Compound  Space group  System  experiment  Theory  Remark  Result
TaTe2H  No. 160  -  -  LDA  -  theoretical widest band gap in the vicinity of the Fermi level 1.180 eV; theoretical energy gap between occupied and unoccupied states 1.180 eV
Pt3TeS5  -  neutral sulfur vacancy defect (site 5 of 5) in a sheet, 27-atom host supercell  -  HSE06  -  theoretical widest band gap in the vicinity of the Fermi level 0.751 eV; theoretical energy gap between occupied and unoccupied states 0.751 eV
RbTlO  C2/m  neutral O interstitial, 36-atom cell  -  HSE06  -  theoretical widest band gap in the vicinity of the Fermi level 2.092 eV; theoretical energy gap between occupied and unoccupied states 2.092 eV
Cs2ScAgF6  No. 225  -  -  GGA-PBEsol  -  theoretical widest band gap in the vicinity of the Fermi level 3.530 eV; theoretical energy gap between occupied and unoccupied states 3.530 eV
GaAl6NP6  No. 8  aluminum-site mercury (site 2 of 6), sublattice concentration 1/18  -  r²SCAN  -  theoretical widest band gap in the vicinity of the Fermi level 1.005 eV; theoretical energy gap between occupied and unoccupied states 0.000 eV
Pb3S2Se  No. 123  lead-site antimony (next to 5 S and 1 Se), sublattice concentration 1/12  -  r2SCAN+rVV10  -  theoretical widest band gap in the vicinity of the Fermi level 0.355 eV; theoretical energy gap between occupied and unoccupied states 0.000 eV
delafossite CuAlO2  No. 166  copper-site scandium, sublattice concentration 1/16  -  GGA-PBEsol  -  theoretical widest band gap in the vicinity of the Fermi level 1.457 eV; theoretical energy gap between occupied and unoccupied states 0.000 eV
ZrVI6  No. 162  iodine-site bromine, sublattice concentration 1/18  -  r²SCAN  not the ground state  theoretical widest band gap in the vicinity of the Fermi level 0.745 eV; theoretical energy gap between occupied and unoccupied states 0.745 eV
Ba3Ca3As2P4  No. 189  barium-site lutetium, Lu doping level: 11.1%  -  HSE06  -  theoretical widest band gap in the vicinity of the Fermi level 0.298 eV; theoretical energy gap between occupied and unoccupied states 0.000 eV
Cd5Zn3S6Te2  No. 160  -  -  PBEsol0  -  theoretical widest band gap in the vicinity of the Fermi level 0.922 eV; theoretical energy gap between occupied and unoccupied states 0.922 eV
Cd7Se6Te  No. 160  neutral selenium vacancy defect (site 1 of 6), 42-atom host supercell  -  HSE03  -  theoretical widest band gap in the vicinity of the Fermi level 0.629 eV; theoretical energy gap between occupied and unoccupied states 0.629 eV
Hf3TiS8  No. 3  -  -  HSE06  -  theoretical widest band gap in the vicinity of the Fermi level 1.349 eV; theoretical energy gap between occupied and unoccupied states 1.349 eV
Cd2Zn4SSe5  No. 8  -  -  HSE06  -  theoretical widest band gap in the vicinity of the Fermi level 2.040 eV; theoretical energy gap between occupied and unoccupied states 2.040 eV
β-Bi2Ti4O11  -  -  Bi2Ti4O11 (monoclinic, C2/c): optical gap = 3.24 eV (powder, UV-Vis diffuse reflectance)  HSE06  -  theoretical widest band gap in the vicinity of the Fermi level 3.531 eV; theoretical energy gap between occupied and unoccupied states 3.531 eV
Cd5Zn2S6Se  No. 160  neutral cadmium vacancy defect (site 2 of 5), 42-atom host supercell  -  HSE06  doubtful: the moment doesn't fit the electron count, so bands are partly filled on this k-mesh  theoretical widest band gap in the vicinity of the Fermi level 1.723 eV; theoretical energy gap between occupied and unoccupied states 0.000 eV; net spin magnetisation per cell 1 μ_B; maximum local spin moment 0.181 μ_B
ScAg2CoF7  No. 74  fluorine-site chlorine (next to 1 Sc), sublattice concentration 1/28  -  HSE06  not the ground state  theoretical widest band gap in the vicinity of the Fermi level 3.188 eV; net spin magnetisation per cell 12 μ_B; maximum local spin moment 2.729 μ_B
NaAlSe2  No. 12  neutral selenium vacancy defect (3-fold site), 32-atom host supercell  -  HSE06  -  theoretical widest band gap in the vicinity of the Fermi level 2.788 eV; theoretical energy gap between occupied and unoccupied states 2.788 eV
Ruddlesden–Popper Sr3Ti2O7  -  strontium-site indium (12-fold site), sublattice concentration 1/6  undoped Sr3Ti2O7 (I4/mmm): band gap = 3.22 eV (powder, photoelectrochemical photocurrent spectrum)  DD-r2SCANH  -  theoretical widest band gap in the vicinity of the Fermi level 1.648 eV; theoretical energy gap between occupied and unoccupied states 0.000 eV
Na2Nb2Se3S  No. 156  -  -  HSE06  -  theoretical widest band gap in the vicinity of the Fermi level 0.983 eV; theoretical energy gap between occupied and unoccupied states 0.983 eV
ScIn6GaN8  No. 6  neutral nitrogen vacancy defect (site 7 of 8), 32-atom host supercell  -  r²SCAN  -  theoretical widest band gap in the vicinity of the Fermi level 1.109 eV; theoretical energy gap between occupied and unoccupied states 0.000 eV
LuF3  Pm-3m  neutral Cu interstitial, 32-atom cell  -  r2SCAN0  doubtful  theoretical widest band gap in the vicinity of the Fermi level 2.584 eV
K2NiF4-type Ca2SiO4  I4/mmm  Hf substituting for Ca, 1 in 10  -  r2SCAN+D3(BJ)  -  theoretical widest band gap in the vicinity of the Fermi level 3.996 eV; theoretical energy gap between occupied and unoccupied states 1.084 eV
Han purple (BaCuSi2O6)  No. 139  -  -  r2SCAN+D4  -  theoretical widest band gap in the vicinity of the Fermi level 1.684 eV; theoretical energy gap between occupied and unoccupied states 1.458 eV
CaGeO3  No. 148  -  -  PBE0  -  theoretical widest band gap in the vicinity of the Fermi level 6.441 eV; theoretical energy gap between occupied and unoccupied states 6.441 eV